{"formula": "delta′-NbN", "xc": "r2SCAN", "rate of change of the top mode's frequency with pressure [cm-1/GPa]": 3.1, "γi of the highest-frequency mode": 1.58, "γ_min for phonon modes with ω ≥ 50 cm-1": 1.36, "K [GPa]": 333, "measured": "NbN (hexagonal epsilon-NbN, P63/mmc): bulk modulus = 373.3 GPa (ceramic, 300 K, ultrasonic interferometry)"}